{"compound": "Ba2PbSnO6", "space_group": "P4/mmm", "method": "optB88-vdW", "remark": "doubtful: it includes the strain energy of another functional's geometry", "formation energy [eV/atom]": -2.21}
{"compound": "rhombohedral Zr2Ta2C3Si", "space_group": "R3m", "method": "PET-OMAD-S (machine-learned potential)", "mean atomic volume [A^3/atom]": 13.3}
{"compound": "RbHSO4", "space_group": "P21/c", "method": "HSE06@PBE", "calculated minimum direct band gap [eV]": 7.540}
{"compound": "tetragonal WHfO5", "space_group": "I4mm", "method": "HSE06@PBE", "calculated minimum direct band gap [eV]": 3.262}
{"compound": "TaSe2", "system": "atomically thin sheet, strained -2% along both in-plane axes", "method": "GGA-PBE", "lowest optical-branch frequency at the BZ center (negative for an imaginary mode) [1/cm]": 129.3}
{"compound": "Hf3S4Se2", "space_group": "P-3m1", "system": "+2% biaxial strain in the (0001) plane", "method": "SevenNet-0+D3(BJ) (machine-learned potential)", "lowest optical-branch frequency at the BZ center (negative for an imaginary mode) [1/cm]": 21.75}
{"compound": "hexagonal AlInO3", "space_group": "P63/mmc", "method": "GGA-PBE", "lowest optical-branch frequency at the BZ center (negative for an imaginary mode) [1/cm]": 90.45}
{"compound": "rhombohedral MnCuS2", "space_group": "R-3m", "method": "MACE-MPA-0 (machine-learned potential)", "B0 [GPa]": 63}
{"compound": "hexagonal HfSiO4", "space_group": "P-6m2", "system": "under biaxial strain of -4.5% in the (0001) plane, other dimensions fixed", "method": "r2SCAN+rVV10", "conduction-band effective mass [m0]": 0.69}
{"compound": "YNbO4", "space_group": "P-4m2", "method": "GGA-PBEsol", "formation energy [eV/atom]": -3.06}
{"compound": "cubic perovskite BaGeO3", "system": "relaxed from C2/m", "method": "r²SCAN", "calculated energy band gap [eV]": 0.00}
{"compound": "hexagonal ordered InGa0.5Al0.5O3", "space_group": "P-6m2", "system": "under 3 GPa", "method": "GGA-PBE", "remark": "without LO-TO splitting", "highest-frequency Γ mode without LO–TO splitting [1/cm]": 713}
{"compound": "Ni", "system": "biaxial ε∥ = +0.8%, (111) plane", "experiment": "unstrained Ni (Fm-3m): volume = 10.94 Å³/atom (diffraction)", "method": "EAM (force field)", "mean atomic volume [A^3/atom]": 11.0}
{"compound": "zinc-blende AlP", "space_group": "F-43m", "system": "-0.8% biaxial strain in the (001) plane", "method": "PBE+D3(BJ)", "conduction-band effective mass [m0]": 0.32}
{"compound": "orthorhombic CrLa4LiO8", "space_group": "Cmmm", "method": "r²SCAN", "largest atomic spin magnetic moment [μB]": 2.740}
{"compound": "cubic HgKCl3", "space_group": "Pm-3m", "system": "under 1 GPa", "method": "GGA-PBE", "mean atomic volume [A^3/atom]": 29.5}
{"compound": "orthorhombic ordered HfSn0.5Ge0.5O4", "space_group": "Immm", "method": "GGA-PBE", "remark": "doubtful: it includes the strain energy of another functional's geometry", "formation energy [eV/atom]": -2.48}
{"compound": "L12 Cu3Pd", "method": "EAM (force field)", "remark": "without LO-TO splitting", "highest-frequency Γ mode without LO–TO splitting [1/cm]": 252}
{"compound": "orthorhombic Nb2Pd3Se8", "space_group": "Pbam", "system": "biaxial ε∥ = -1%, (001) plane", "method": "r²SCAN", "hole conductivity effective mass (directional harmonic mean) [m0]": 0.714, "E(ε) − E(0) [meV/atom]": 0.951, "⟨σ∥⟩ (tension positive) [GPa]": -0.549}
{"compound": "SnSSe", "system": "sheet", "method": "HSEsol", "remark": "doubtful", "conduction band minimum below the vacuum level [eV]": 5.37}
{"compound": "trigonal B2AsSb", "space_group": "P3m1", "method": "PET-OMat-S+D3(BJ) (machine-learned potential)", "formation energy [eV/atom]": 0.25}
{"compound": "tetragonal Ni11Ge2Se4", "space_group": "P4mm", "system": "biaxial ε∥ = -1.2%, (001) plane", "method": "rev-vdW-DF2", "out-of-plane strain normal to (001) [%]": 1.151}
{"compound": "Mg4Zn3O7", "space_group": "R3m", "method": "GGA-PBEsol", "hole conductivity effective mass (directional harmonic mean) [m0]": 1.211, "energy difference ΔE with respect to the R-3m arrangement having 43% dissimilar-atom pairs [meV/atom]": 1.321}
{"compound": "cubic Co2Mo", "space_group": "Fd-3m", "system": "uniaxial strain ε = +0.75% along [001]", "method": "GGA-PBEsol", "net magnetization [μ_B/atom]": 0.44}
{"compound": "MoCo9", "space_group": "P-6m2", "system": "+1.6% biaxial strain in the (0001) plane", "method": "revPBE", "calculated energy band gap [eV]": 0.00}
{"compound": "tetragonal WSe3", "space_group": "P4/nmm", "method": "GGA-PBEsol", "mean atomic volume [A^3/atom]": 33.5}
{"compound": "HfTiNbN3", "space_group": "Cmmm", "method": "MACE-MPA-0 (machine-learned potential)", "formation energy [eV/atom]": -1.51}
{"compound": "tetragonal GaCaSrSbO6", "space_group": "I-4", "method": "r²SCAN", "mean atomic volume [A^3/atom]": 11.9}
{"compound": "Ga2AlInSb4", "space_group": "Pmm2", "system": "+3% uniaxial strain along [010]", "method": "GGA-PBE", "uniaxial stress σ (positive in tension) [GPa]": 1.840}
{"compound": "orthorhombic Bi2PbPt4Sb", "space_group": "Pmm2", "method": "SevenNet-l3i5 (machine-learned potential)", "remark": "without LO-TO splitting", "highest-frequency Γ mode without LO–TO splitting [1/cm]": 163}
{"compound": "cubic perovskite CdRbF3", "system": "strained +1.5% in shear between [001] and [110]", "method": "GW (G0W0@PBE)", "calculated energy band gap [eV]": 6.06}
{"compound": "orthorhombic Al2PbS4", "space_group": "Cccm", "method": "GGA-PBEsol", "conduction-band effective mass [m0]": 0.51}